Simulation summary

SbTeSe3 in P21/m, at 1.5 GPa; OFR2; computed energy band gap: 0.00 eV
AgZrPd2 in P63/mmc; HSE; computed energy band gap: 0.00 eV
BaLaMn2S5 in P4/mmm, #123, -1.5% biaxial strain in the (001) plane; HSE; computed energy band gap: 0.00 eV
C10H8ClN3 in P-1, #2; r2SCAN+D3(BJ); computed energy band gap: 2.72 eV
Pt2ScSi2 in I4/mmm, #139; optB86b-vdW+U+SOC; computed energy band gap: 0.00 eV
chalcopyrite silver thioaluminate, +3% shear strain between [110] and [001]; evGW0@r2SCAN; computed energy band gap: 3.40 eV; vs measured: unstrained AgAlS2 (I-42d): band gap = 3.13 eV (single crystal, room-temperature gap)
C22H32O4 in P-1, #2; DD-PBE0; computed energy band gap: 5.90 eV
HgPbS2 in P4/mmm, #123, on the lattice of PbCdS2; BEEF-vdW; computed energy band gap: 0.00 eV